Simulation summary

At the PET-MAD-S 1.6 (machine-learned potential) level, BaPbZr2O6 (space group P4/mmm) shows an average volume per atom of 14.6 A^3/atom. According to DFT (PBE), AlGa4YN6 (space group Cm) has an average volume per atom of 12.5 A^3/atom. In experiments on unstrained ZnTe (F-43m), the volume is 28.08 Å³/atom (diffraction). According to DFT (r2SCAN), zinc-blende ZnTe (+2.4% biaxial strain in the (001) plane) has an average volume per atom of 29.2 A^3/atom. At the MACE-MPA-0 (machine-learned potential) level, Zn5Mg3O8 (space group Pm) (+2% uniaxial strain along [001]) shows an average volume per atom of 12.4 A^3/atom.